When AlInCoRh [F4̄3m] is calculated with MACE-MPA-0 (machine-learned potential), the mean atomic volume is 14.6 Å³ per atom.

We ran optPBE-vdW on ZrCuLa₃S₇ [P6₃] ((101̄0)-plane biaxial strain: +2.4%, cell clamped out of plane) and found that its computed band gap is 2.00 eV.

When SiGe [P3m1] is calculated with LDA, the K0 is 86 GPa.

We ran PBEsol on Al₄Co₃Rh [P4/mmm] (uniaxial [001] strain of +2.25%) (remark: doubtful: the k-mesh, or the interpolation on it, may be too coarse) and found that its near-Fermi-level density of states (DOS, window half-width ≈ 0.2 eV) is 0.525 states/eV per atom.

When CH₄N₂O [P4̄2₁m] (at 3 GPa) is calculated with r2SCAN+rVV10, the directional harmonic mean hole mass ⟨1/mh*⟩⁻¹ is 4.267 m_e.

We ran PBEsol on BiKCl₆ [R3̄m] and found that its CBM effective mass is 0.44 m_e.

When Sn₄PtPd₂ [C2/m] (lattice parameters set to Pd₂NiSn₄ values) is calculated with WC, the near-Fermi-level density of states (DOS, window half-width ≈ 0.2 eV) is 0.355 states/eV per atom.

When ZnRh₃La₂ [R3̄m] is calculated with PET-MAD-S 1.6 (machine-learned potential), the C44 is 21.94 GPa, the Poisson's ratio from the Hill-averaged bulk and shear moduli is 0.363, the vL (polycrystal) is 4.012 km s⁻¹, the polycrystalline shear wave velocity is 1.861 km s⁻¹ and the θD from the mean sound velocity is 234.2 K.

We ran revTPSS on SnZnNa₂Se₄ [I4̄2m] (at 2 GPa) and found that its mean atomic volume is 22.2 Å³ per atom.

We ran r2SCAN on SnPbLi₂S₂Se₂ [P2] ((001)-plane biaxial strain: -1.5%) and found that its mean atomic volume is 23.9 Å³ per atom.

We ran PET-OMat-S (machine-learned potential) on CoRh₂Ta [Ama2] and found that its K0 is 228 GPa.

When GaB₂N₃ [P6̄m2] (lattice parameters set to AlB₂N₃ values) is calculated with SCAN+rVV10, the near-Fermi-level density of states (DOS, window half-width ≈ 0.4 eV) is 0.162 states/eV per atom.

When MnRu3Co2 [Amm2] is calculated with r2SCAN, the E_form is 0.24 eV atom⁻¹.

When theta-tantalum nitride is calculated with HSE06, the near-Fermi-level density of states (DOS, window half-width ≈ 0.2 eV) is 0.022 states/eV per atom.

We ran EAM (force field) on Mo₁₅Ti [Pm3̄m] and found that its K0 is 249 GPa.

We ran r2SCAN+rVV10 on beta-tin selenide [Cmcm] and found that its theoretical density is 6.180 g/cm^3, its mean distance to the closest neighbouring atom is 2.706 Å, its a-axis lattice constant is 4.251 Å, its unit-cell parameter b is 11.80 Å, its unit cell dimension c is 4.234 Å and its avg. NN distance at the Sn site (5 neighbors) is 2.948 Å. Measurements on SnSe (orthorhombic distorted rock salt, Pnma) find a density of 6.18 g/cm³ (300 K).

When SrRuTeO6 [P312] is calculated with HSE06, the computed band gap is 1.90 eV.

When Mg₂SiO₄ (magnesium orthosilicate) [P3̄m1] (uniaxial [11̄00] strain of -2.25%, laterally clamped) is calculated with HSE12s, the strong-absorption onset (α = 10 μm⁻¹) is 8.288 eV, the reflectance R at λ = 589 nm is 5.210 %, the index of refraction at 589 nm is 1.591, the absorption index k at 589 nm is 0.000, the index of refraction at 193 nm is 1.718 and the absorption index k at 193 nm is 0.000. As measured, unstrained Mg2SiO4 (forsterite) has a refractive index of 1.67 (at 589 nm, single value for birefringent crystal).

We ran r2SCAN on GaNb₄O₈ [F4̄3m] and found that its computed band gap is 0.00 eV.

When NiSc₂Li [P4/mmm] is calculated with AM05, the near-Fermi-level density of states (DOS, window half-width ≈ 0.2 eV) is 0.847 states/eV per atom and the average Fermi velocity is 2.955 10⁵ m/s.

We ran r2SCAN on Ag₇Rh [Fm3̄m] and found that its K0 is 118 GPa.

When BaGe₇P₁₂ [R3̄] is calculated with LDA (remark: doubtful: it includes the strain energy of another functional's geometry), the E_form is -0.17 eV atom⁻¹.

We ran r2SCAN+rVV10 on Zr3MnAl3Si2 [P-62m] and found that its computed band gap is 0.00 eV.

We ran rVV10 on RhNaS₂ [R3̄m] (remark: doubtful: it includes the strain energy of another functional's geometry) and found that its E_form is -0.85 eV atom⁻¹.

When Al₂LuLaO₆ [P3̄m1] is calculated with DD-RSH-CAM, the computed smallest valence-to-conduction band gap at the same k-point is 6.779 eV.

We ran r2SCAN on MoRbTeO₆ [P312] and found that its a-axis lattice constant is 5.330 Å, its unit cell dimension c is 6.171 Å, its theoretical density is 4.429 g/cm^3 and its mean distance to the closest neighbouring atom is 2.064 Å.

We ran optB88-vdW on In (indium) [I4/mmm] and found that its computed band gap is 0.00 eV. As measured, it has a band gap of 0 eV (a metal, no gap).

When Cu₄PbSrO₆ [C2/m] (uniaxial [100] strain of -1.5%) is calculated with GAM, the E_strain is 1.583 meV per atom and the applied uniaxial stress (σ > 0 for tension) is -2.197 GPa.

When Ta₂BaAs₂O₁₁ [R3̄m] is calculated with SevenNet-l3i5 (machine-learned potential), the C44 is 42.09 GPa, the Poisson's ratio from the Hill-averaged bulk and shear moduli is 0.253, the vL (polycrystal) is 4.966 km s⁻¹, the polycrystalline shear wave velocity is 2.854 km s⁻¹ and the θD from the mean sound velocity is 372.6 K.

We ran r2SCAN+D3(BJ) on C₆H₅NS₃ [P2₁/m] (at 1 GPa) and found that its a-axis lattice constant is 7.312 Å, its unit-cell parameter b is 6.290 Å, its unit cell dimension c is 8.474 Å, its theoretical density is 1.734 g/cm^3, its mean distance to the closest neighbouring atom is 1.281 Å and its average first-shell bond length around the S site is 1.649 Å.

We ran LDA on Ga₂CuNiPt₄ [P4/mmm] (remark: doubtful: it includes the strain energy of another functional's geometry) and found that its E_form is -0.42 eV atom⁻¹.

We ran PET-OMat-S (machine-learned potential) on Cu2CrGeSe4 [I-42m] and found that its C44 is 21.95 GPa, its Poisson's ratio from the Hill-averaged bulk and shear moduli is 0.373, its vL (polycrystal) is 3.909 km s⁻¹, its polycrystalline shear wave velocity is 1.758 km s⁻¹ and its θD from the mean sound velocity is 208.6 K.